DFT results

At the PBEsol level, rhombohedral GaInN₂ [R3m, No. 160] (+0.75% biaxial strain in the (0001) plane) shows a strain perpendicular to the (0001) plane of -0.410 %.

According to MACE-MPA-0 (machine-learned potential), trigonal Pd₃Ag₂Au₄Sb₃ [P3m1, No. 156] (remark: without LO-TO splitting) has an ω_max(Γ) of 204 1/cm.

According to PBEsol, orthorhombic Ru₂NbTa [Pmmm, No. 47] has a density of states within about 0.2 eV of the Fermi energy of 1.073 states/eV per atom and a mean magnitude of the group velocity on the Fermi surface of 4.148 10⁵ m/s.

According to LDA, ferroelectric lithium niobate [R3c, No. 161] (-1.5% biaxial strain in the (0001) plane) has a unit-cell edge length a of 4.996 Å, a c lattice constant of 13.82 Å, a crystallographic density D_x of 4.929 g/cc, an average nearest-neighbor distance of 1.897 Å, a distance from lithium to the closest atom in its first coordination shell of 1.970 Å and a d_max from Li to its first coordination shell of 2.193 Å. In the lab, unstrained LiNbO3 (R3c) shows a = 5.148, c = 13.867 Å (stoichiometric composition). In the lab, unstrained LiNbO3 (trigonal, R3c) shows a density of 4.64 g/cm³ (X-ray density).

At the PBEsol level, rhombohedral TaTiC₂ [R3̄m, No. 166] shows a crystallographic density D_x of 10.03 g/cc, an average nearest-neighbor distance of 2.181 Å, a unit-cell edge length a of 3.097 Å, a c lattice constant of 15.12 Å and an average distance from the Ti site to its 6 nearest neighbors of 2.174 Å.

According to PBEsol, triclinic Zr₂N₂O [P1, No. 1] (-1.5% uniaxial strain along [001]) has an electron effective mass of 0.90 mₑ.

According to PET-OMat-S (machine-learned potential), cubic In₂SbAs [F4̄3m, No. 216] has a formation energy from the elements of -0.15 eV per atom.

According to PBE, high-temperature clinoenstatite (magnesium metasilicate) [C2/c, No. 15] (+1.5% biaxial strain in the (001) plane, other dimensions held) has an average nearest-neighbor distance of 1.717 Å, a distance from silicon to the closest atom in its first coordination shell of 1.614 Å and a d_max from Si to its first coordination shell of 1.683 Å.

At the r2SCAN level, cubic BaZrO3 [Pm-3m] (-3% biaxial strain in the (001) plane) shows a computed E_g (direct) of 3.857 eV. Experimentally, unstrained BaZrO3 (cubic perovskite, Pm-3m) has a smallest direct gap of 4.86 eV (UV-visible transmittance).

At the HSE06 level, tetragonal Sn₄SeTe₃ [P4/mmm, No. 123] (remark: doubtful: the step to a band edge, which was taken from another method's bands, may not hold here) shows a computed band gap of 0.00 eV.

At the PBEsol level, rhombohedral HgCs₄P₂ [R3̄m, No. 166] (remark: doubtful) shows a static k value of 9.3.

At the PBE level, monoclinic ZnMgO₂ [Pm, No. 6] shows a distance from magnesium to the closest atom in its first coordination shell of 1.980 Å and a d_max from Mg to its first coordination shell of 2.004 Å.